{"formula": "alpha-CF4", "sg": "C2/c", "experimental value": "volume = 13.32 Å³/atom (diffraction)", "xc": "rev-vdW-DF2", "V/N [Å3/atom]": 13.6}